Calculated properties

Zn4Si2O7(OH)2·H2O (Imm2) by PBE => formation energy -1.72 eV per atom [experimental value: formation enthalpy -3865 kJ/mol for Zn4Si2H4O10 (298.15 K, melt solution calorimetry)]
CoBe5 (F-43m) by r²SCAN => formation energy -0.14 eV per atom